Simulation summary

Crystal; Space group; System; Method; Remark; Volume per atom [Å³ per atom]; expt.
orthorhombic SiO₂; Pna2₁; -; Tersoff (force field); -; 15.8; SiO2 (P3221): volume 12.54 Å³/atom (diffraction)
hexagonal rubidium manganese oxide (Rb₆MnO₄); P6₃mc; -; PBEsol; not the ground state; 21.6; -
TaRuC2; P4/mmm; -; SCAN; -; 10.5; -
rhombohedral InGaPAs; R3m; -; PET-MAD-S 1.6 (machine-learned potential); -; 24.3; -
tetragonal lead aluminum zirconium oxide (PbAl₂ZrO₆); I4̄2m; P = 5 GPa; CHGNet 0.3.0+D3(BJ) (machine-learned potential); -; 10.2; -
ZrGeSi2O8; I-4; +0.75% biaxial strain in the (001) plane; PBEsol; -; 9.5; -
magnesite (MgCO3); R-3c; -; PBE; -; 9.6; volume 9.32 Å³/atom (diffraction)
MgCdS2; P3m1; -; r2SCAN; -; 24.0; -
cubic cesium zirconium chloride (Cs₂ZrCl₆); Fm3̄m; -; PBEsol; -; 31.4; volume 31.50 Å³/atom (diffraction)
trigonal GeSb₂Te₄; -; -; rev-vdW-DF2; -; 30.0; -
L12 AgPt₃; Pm3̄m; -; r²SCAN+rVV10; -; 15.5; volume 14.83 Å³/atom (diffraction)
H2CdSnO4; Pm; -; PBEsol; -; 10.1; -